Simulation summary

compound, symmetry, system, theory, result, lab value
OPb, -, nanosheet, r²SCAN, lowest zone-center optical phonon frequency (negative if imaginary) 54.76 cm^-1, -
rock-salt CdO, -, "+1.6% [110] uniaxial strain, lateral dimensions fixed", GGA-PBEsol, lowest zone-center optical phonon frequency (negative if imaginary) 226.3 cm^-1, -
alpha-Sc, -, -, GGA-PBE, lowest zone-center optical phonon frequency (negative if imaginary) 134.0 cm^-1, -
C2GeSn3, "P3m1, no. 156", -, MACE-MPA-0 (machine-learned potential), lowest zone-center optical phonon frequency (negative if imaginary) 13.25 cm^-1, -
LiBr, P63/mmc, -2% biaxial strain in the (10-10) plane, GGA-PBE, lowest zone-center optical phonon frequency (negative if imaginary) 74.76 cm^-1; ε_∞ (isotropic average) 3.488, unstrained LiBr (Fm-3m): electronic permittivity 3.22 (low temperature)
LuO4Ta, "P-4m2, no. 115", -, PET-OMAD-S+D3(BJ) (machine-learned potential), lowest zone-center optical phonon frequency (negative if imaginary) -62.90 cm^-1, -
rock-salt SnSb, Fm-3m, +1.6% biaxial strain in the (001) plane, PBE+D3(BJ), lowest zone-center optical phonon frequency (negative if imaginary) 54.28 cm^-1, -
S5SeSn3, "P3m1, no. 156", -, PET-OMAD-S+D3(BJ) (machine-learned potential), lowest zone-center optical phonon frequency (negative if imaginary) 31.11 cm^-1, -
CTa, "P6_3/mmc, no. 194", -, GGA-PBE, lowest zone-center optical phonon frequency (negative if imaginary) 171.4 cm^-1, -
2H-Si, -, uniaxial strain ∥ [0001]: +2.4%, GFN1-xTB (tight binding), lowest zone-center optical phonon frequency (negative if imaginary) 96.35 cm^-1, -
MgO3Si, "R3c, no. 161", -1.2% isotropic strain within the (0001) plane, GGA-PBE, lowest zone-center optical phonon frequency (negative if imaginary) 280.9 cm^-1; ε_∞ (isotropic average) 3.331; directionally averaged long-wavelength refractive index 1.825; optical anisotropy Δn (n_e − n_o) 0.019, "unstrained MgO3Si (Pbca): electronic permittivity 2.66 (along c, 60 K, polarised infrared reflectance); unstrained MgO3Si (clinoenstatite): refractive index 1.654 (at 589 nm, single value for biaxial crystal); unstrained MgO3Si (enstatite, Pbca): size of the birefringence 0.01 (at 589 nm)"
L10 PdZn, "P4/mmm, no. 123", uniaxial strain ∥ [001]: -0.8%, GGA-PBE, lowest zone-center optical phonon frequency (negative if imaginary) 145.4 cm^-1, -
OPb3Sn, "Pm-3m, no. 221", -, MACE-MPA-0 (machine-learned potential), lowest zone-center optical phonon frequency (negative if imaginary) -53.38 cm^-1, -
wurtzite MgTe, P63mc, +2.4% biaxial strain in the (11-20) plane, GGA-PBE, lowest zone-center optical phonon frequency (negative if imaginary) 40.60 cm^-1; ε_∞ (isotropic average) 5.500; directionally averaged long-wavelength refractive index 2.345, -
pyrite-type MgTe2, Pa-3, -1.5% biaxial strain in the (111) plane, GGA-PBE, lowest zone-center optical phonon frequency (negative if imaginary) 55.35 cm^-1, -
Mg2TiO4, P-3m1, -, MACE-MPA-0 (machine-learned potential), lowest zone-center optical phonon frequency (negative if imaginary) 74.64 cm^-1, -
CdCl4Ni, "C2/m, no. 12", -, LDA, lowest zone-center optical phonon frequency (negative if imaginary) 80.07 cm^-1, -
Zr3Ag, Pm-3m, -, PET-OMat-S (machine-learned potential), lowest zone-center optical phonon frequency (negative if imaginary) 104.7 cm^-1, -
AlGaN2, "P3m1, no. 156", -, GGA-PBEsol, lowest zone-center optical phonon frequency (negative if imaginary) 181.3 cm^-1; ε_∞ (isotropic average) 5.127; directionally averaged long-wavelength refractive index 2.264; optical anisotropy Δn (n_e − n_o) 0.037, "Al0.5Ga0.5N (alloy, P63mc): electronic permittivity 4.4 (film, in the basal plane, infrared ellipsometry)"
1T-HfSe2, P-3m1, -, PBE+D3(BJ), lowest zone-center optical phonon frequency (negative if imaginary) 97.94 cm^-1, -
GaAlBi2, P-4m2, -1% uniaxial strain along [001], LDA, lowest zone-center optical phonon frequency (negative if imaginary) 34.90 cm^-1, -
perovskite CdCsF3, -, -, BLYP, lowest zone-center optical phonon frequency (negative if imaginary) 70.97 cm^-1, -
HgSeSnTe, "P4/mmm, no. 123", -, PET-MAD-S 1.6 (machine-learned potential), lowest zone-center optical phonon frequency (negative if imaginary) -75.33 cm^-1, -
Ti2AlC MAX phase, P63/mmc, at 12 GPa, r²SCAN, lowest zone-center optical phonon frequency (negative if imaginary) 111.5 cm^-1, -
HfSSe, "P3m1, no. 156", uniaxial strain ∥ [0001]: +3%, PBE+D3(BJ), lowest zone-center optical phonon frequency (negative if imaginary) 106.1 cm^-1, -
cinnabar-type HgSe, P3121, "+4.5% biaxial strain in the (10-10) plane, other dimensions held", GGA-PBEsol, lowest zone-center optical phonon frequency (negative if imaginary) 19.05 cm^-1, -
Pd2Si2Th, "I4/mmm, no. 139", "+2.4% (001) biaxial strain, out-of-plane dimension fixed", GGA-PBEsol, lowest zone-center optical phonon frequency (negative if imaginary) 85.69 cm^-1, -
Ga2SSe, -, "nanosheet, +4.5% in-plane biaxial strain", GGA-PBEsol, lowest zone-center optical phonon frequency (negative if imaginary) 60.04 cm^-1, -
CsRbO, F-43m, -1.5% biaxial strain in the (001) plane, GGA-PBEsol, lowest zone-center optical phonon frequency (negative if imaginary) 96.47 cm^-1; ε_∞ (isotropic average) 4.108, -
B2NP, "R3m, no. 160", uniaxial strain ∥ [0001]: +0.8%, GGA-PBEsol, lowest zone-center optical phonon frequency (negative if imaginary) 291.8 cm^-1, -
GaInSeTe, "R3m, no. 160", -1% isotropic strain within the (0001) plane, PBE+D3(BJ), lowest zone-center optical phonon frequency (negative if imaginary) 42.63 cm^-1, -
AlCNi3, "Pm-3m, no. 221", -, GGA-PBEsol, lowest zone-center optical phonon frequency (negative if imaginary) 110.9 cm^-1, -